Computed values

| crystal | symmetry | case | experiment | theory | remark | result |
|---|---|---|---|---|---|---|
| In2CrO6 | P-31m | +3% uniaxial strain along [0001], other dimensions held | - | MACE-MPA-0+D3(BJ) (machine-learned potential) | - | E$_{strained}$ − E$_{unstrained}$ 6.955 meV per atom; longitudinal stress in uniaxial tension (+) or compression (−) 6.054 GPa |
| Hg1 Se1 Te2 Zn2 | P3m1 | biaxial ε$_{∥}$ = -3.6%, (0001) plane | - | PET-OMat-S (machine-learned potential) | - | average volume per atom 28.5 Å³ per atom |
| rutile CrO$_{2}$ | P4$_{2}$/mnm | biaxial ε$_{∥}$ = -1.6%, (110) plane | - | PBE | - | D(E) averaged from about 0.2 eV below to about 0.2 eV above E$_{F}$ 0.222 states/eV per atom; spin polarisation in the vicinity of the Fermi level 100 %; largest on-site spin moment 2.240 μB |
| CaCu5-type GdCu$_{5}$ | - | biaxial ε$_{∥}$ = +2%, (0001) plane | unstrained GdCu5 (P6/mmm): a = 5.018, c = 4.117 Å (diffraction) | PBEsol | - | lattice constant a 5.087 Å; c lattice constant 3.952 Å; mass per unit volume 8.905 g/cm³; average nearest-neighbor distance ⟨d$_{NN}$⟩ 2.541 Å; min. Gd–1NN distance 2.937 Å; distance from Gd to its farthest first-shell neighbor 3.221 Å |
| fcc Sr | - | - | Poisson's ratio = 0.28 (fcc, polycrystal, derived from measured elastic moduli) | AM05 | - | VRH Poisson's ratio 0.284 |
| Hf1 Li8 O6 | R$\bar{3}$ | - | - | LDA | - | m$_{h}$* (harmonic average over directions) 1.191 mₑ |
| MnP-type PtSi | - | uniaxial strain ε = +1.6% along [001] | unstrained PtSi (B31, Pnma): band gap = 0 eV (a metal, no gap) | PBE | - | computed E$_{g}$ 0.00 eV |
| LaScO3 | P3m1 | - | - | AM05 | doubtful: the cell is unstable against strain in DFT | single-crystal elastic constant C11 193.2 GPa; single-crystal elastic constant C12 147.3 GPa; single-crystal elastic constant C13 74.93 GPa; single-crystal elastic constant C33 128.2 GPa; single-crystal elastic constant C44 62.54 GPa |
| Li2 Mo1 O6 Ti1 | R3 | biaxial ε$_{∥}$ = +1.5%, (11$\bar{2}$0) plane | - | PBE | - | average volume per atom 10.6 Å³ per atom |
| Ge1 Si3 Ti2 | C222 | under +3.6% shear between [010] and [001] | - | MACE-MPA-0 (machine-learned potential) | - | E$_{strained}$ − E$_{unstrained}$ 3.735 meV per atom; tangential stress 2.216 GPa |
| As1 Rb1 Se2 Sr3 | P4/mmm | biaxial ε$_{∥}$ = -3%, (001) plane | - | vdW-DF-cx | - | computed E$_{g}$ 0.00 eV |
| Cu5 Gd2 Zn2 | R$\bar{3}$m | - | - | PBE+U | - | average volume per atom 16.6 Å³ per atom |
| B1 Mn1 O4 Sc1 | Pmc2$_{1}$ | - | - | r²SCAN | - | largest on-site spin moment 4.550 μB |
| Ag1 Bi1 I4 | Imma | under +4.5% shear between [100] and [001] | unstrained Ag1 Bi1 I4 (rudorffite, hexagonal setting, R-3m): band gap = 1.72 eV (powder, UV-vis diffuse reflectance) | PBE0@PBE | - | computed E$_{g}$ 2.68 eV |
| Ge5Si9 | C2 | +1.6% biaxial strain in the (001) plane | - | GFN1-xTB (tight binding) | - | computed minimum direct band gap 0.526 eV |
| Rh2 Si2 Y1 | I4/mmm | at a pressure of 6 GPa | - | WC | - | D(E) averaged from about 0.2 eV below to about 0.2 eV above E$_{F}$ 0.421 states/eV per atom |
| bcc Sb | - | - | - | LDA | doubtful: it includes the strain energy of another functional's geometry | total energy with respect to the Pm$\bar{3}$m structure 180.6 meV per atom |
| F6 Fe1 Ho1 Rb1 | Imma | - | - | PBE+U | - | E$_{form}$ -3.52 eV atom⁻¹ |
| cubic diamond (C) | - | biaxial ε$_{∥}$ = +3.6%, (001) plane | unstrained C (Fd-3m): volume = 5.67 Å³/atom (313 K, diffraction) | LCBOP (force field) | - | average volume per atom 6.0 Å³ per atom |
| LaBaPI2 | P-6m2 | at 6 GPa | - | r2SCAN+rVV10 | - | computed minimum direct band gap 0.540 eV |
| Ca1 In3 Na1 P4 | P$\bar{4}$3m | - | - | PBE+D4 | - | m$_{e}$* 0.07 mₑ |
| C7 Mo6 W1 | P$\bar{6}$m2 | at a pressure of 6 GPa | - | PBEsol | - | D(E) averaged from about 0.4 eV below to about 0.4 eV above E$_{F}$ 0.212 states/eV per atom |
| C2 Sc3 Tl2 V3 | P$\bar{4}$m2 | - | - | PBEsol | doubtful: it includes the strain energy of another functional's geometry | E$_{form}$ -0.31 eV atom⁻¹ |
| AlB7N4P4 | Pmm2 | - | - | PET-MAD-S 1.6+D3(BJ) (machine-learned potential) | - | E$_{form}$ -0.49 eV atom⁻¹ |
| O4 Ti1 V1 | P2$_{1}$/c | biaxial ε$_{∥}$ = -1%, (001) plane | - | r²SCAN | - | D(E) averaged from about 0.4 eV below to about 0.4 eV above E$_{F}$ 0.215 states/eV per atom; spin polarisation in the vicinity of the Fermi level 99.81 %; largest on-site spin moment 0.997 μB; E$_{strained}$ − E$_{unstrained}$ 2.963 meV per atom; mean in-plane stress σ$_{∥}$ (positive = tensile) -4.379 GPa |
| Na1 O2 Tl1 | R$\bar{3}$m | - | - | PBE | - | average volume per atom 14.1 Å³ per atom |
| CuInSiO4 | I212121 | - | - | PBEsol | - | D(E) averaged from about 0.4 eV below to about 0.4 eV above E$_{F}$ 0.531 states/eV per atom |
| IrRhCu6 | P-6m2 | - | - | PET-OMat-S (machine-learned potential) | without LO-TO splitting | highest-frequency Γ mode without LO–TO splitting 244 cm-1 |
| Ga1 In1 S2 | P$\bar{6}$m2 | uniaxial strain ε = -0.75% along [1$\bar{1}$00] | - | HSE06@PBE | - | computed minimum direct band gap 1.866 eV |
| Al1 In1 S3 | R32 | - | - | MACE-MPA-0+D3(BJ) (machine-learned potential) | - | E$_{form}$ -0.88 eV atom⁻¹ |
| NiAs-type MnSb | - | ferromagnetic | MnSb (P63/mmc): volume = 21.57 Å³/atom (diffraction) | PBE | - | average volume per atom 20.2 Å³ per atom |
| SrZnVO4 | I4mm | - | - | PBEsol | - | total magnetic moment per atom 0.10 Bohr magnetons per atom |